{"compound": "Sn", "space_group": "Fm-3m", "method": "PET-OMAD-S (machine-learned potential)", "V/N [Å³ per atom]": 26.3, "experiment": "Sn (I41/amd): volume = 27.06 Å³/atom (298 K, diffraction)"}
{"compound": "trigonal Ag2 Sr1 Te2", "space_group": "P-3m1", "method": "MS2", "V/N [Å³ per atom]": 28.4}
{"compound": "hexagonal K1 Na1 P1 Rb1", "space_group": "P6_3mc", "method": "rVV10", "V/N [Å³ per atom]": 32.3}
{"compound": "Si", "space_group": "Ia-3", "system": "+1.5% uniaxial strain along [001]", "method": "GFN1-xTB (tight binding)", "V/N [Å³ per atom]": 20.3, "experiment": "unstrained Si (Ia-3): volume = 18.26 Å³/atom (diffraction)"}
{"compound": "rhombohedral Mo3 Pd2 V3", "space_group": "R32", "method": "PBEsol", "V/N [Å³ per atom]": 14.3}
{"compound": "tetragonal Au1 Hf3 Ru2", "space_group": "P4/mmm", "method": "r2SCAN", "V/N [Å³ per atom]": 17.7}
{"compound": "tetragonal S4 Sn1 Zn2", "space_group": "I-4", "method": "WC", "V/N [Å³ per atom]": 21.6}
{"compound": "tetragonal Co2 Rh1 Ti3", "space_group": "P4/mmm", "method": "PBEsol", "V/N [Å³ per atom]": 13.3}
{"compound": "Nb3Co2Al3", "space_group": "P-62m", "method": "PET-OMat-S (machine-learned potential)", "V/N [Å³ per atom]": 15.6}
{"compound": "hexagonal Si1 Ta1 Zr1", "space_group": "P-62m", "method": "LDA", "V/N [Å³ per atom]": 17.3}
{"compound": "tetragonal Co1 Cr1 Ta2", "space_group": "I4/mmm", "method": "r2SCAN", "V/N [Å³ per atom]": 14.5}
{"compound": "tetragonal Ag1 Br4 Co1 Cu1", "space_group": "I-4", "system": "+1.5% uniaxial strain parallel to [110]", "method": "r²SCAN+rVV10", "V/N [Å³ per atom]": 26.6}
{"compound": "orthorhombic Pt5 V1", "space_group": "Cmmm", "method": "PBEsol", "V/N [Å³ per atom]": 14.6}
{"compound": "Ca3AuN", "space_group": "Pm-3m", "method": "LDA", "V/N [Å³ per atom]": 20.9, "experiment": "volume = 22.42 Å³/atom (diffraction)"}
{"compound": "BaMgPt2Zn", "space_group": "I-4m2", "method": "TM", "V/N [Å³ per atom]": 21.2}
{"compound": "Cr3Si-type Mo3Si", "method": "HISS", "V/N [Å³ per atom]": 14.2, "experiment": "volume = 14.58 Å³/atom (diffraction)"}
{"compound": "rhombohedral Na1 S2 Y1", "space_group": "R-3m", "method": "PBEsol", "V/N [Å³ per atom]": 22.1, "experiment": "volume = 22.49 Å³/atom (302 K, diffraction)"}
{"compound": "rhombohedral Ga2 In3 P3 Sb2", "space_group": "R3m", "system": "+1% uniaxial strain parallel to [1-100]", "method": "r2SCAN", "V/N [Å³ per atom]": 27.2}
{"compound": "cubic In1 N1", "space_group": "F-43m", "system": "-2.4% uniaxial strain parallel to [111]", "method": "PBEsol", "V/N [Å³ per atom]": 15.4, "experiment": "unstrained In1 N1 (P63mc): volume = 15.39 Å³/atom (diffraction)"}
{"compound": "Rb4NbO4", "space_group": "C2/m", "method": "HSE06", "V/N [Å³ per atom]": 24.0}
{"compound": "cubic Ba2 Ca1 Sr1", "space_group": "F-43m", "method": "PBEsol", "V/N [Å³ per atom]": 51.3}
{"compound": "SiSe2", "space_group": "I4/mcm", "method": "HSE06+D3(BJ)", "V/N [Å³ per atom]": 27.9, "experiment": "SiSe2 (Ibam): volume = 28.28 Å³/atom (diffraction)"}
{"compound": "trigonal C1 Hf2", "space_group": "P-31m", "method": "SOGGA11", "V/N [Å³ per atom]": 16.7}
{"compound": "cubic In1 O4 Ta1", "space_group": "F-43m", "method": "B3LYP", "V/N [Å³ per atom]": 30.0, "experiment": "In1 O4 Ta1 (P2/c): volume = 11.98 Å³/atom (diffraction)"}